Computed values

| compound | space group | case | functional | result | measured |
|---|---|---|---|---|---|
| In2GaAl4P7 | Imm2 | (001)-plane biaxial strain: +1% | DFT-LDA | calculated smallest direct gap 1.274 eV | - |
| Sn2PNCl2 | - | sheet | r2SCAN+SOC | electron effective mass 0.19 m_e | - |
| MoSSe | P-3m1 | (0001)-plane biaxial strain: -4.5% | HSE06@PBE | calculated band gap 1.2 eV | MoSSe (P3m1): optical gap 1.78 eV (film, 1 layer, 0 K, photoluminescence of the neutral exciton) |
| Au | Fm-3m | - | DFT (PBE) | elastic constant C44 29.68 GPa; Poisson's ratio (Hill average) 0.432; longitudinal speed of sound in a polycrystal 3.090 km/s; transverse speed of sound in a polycrystal 1.066 km/s; elastic Debye temperature 138.1 K | C44 42 GPa (fcc), Poisson's ratio 0.42 (fcc), longitudinal speed of sound 3.24 km/s (approximate), transverse speed of sound 1.225 km/s (cubic, 0 K), Debye temperature 165 K (fcc, 0 K, calorimetric) |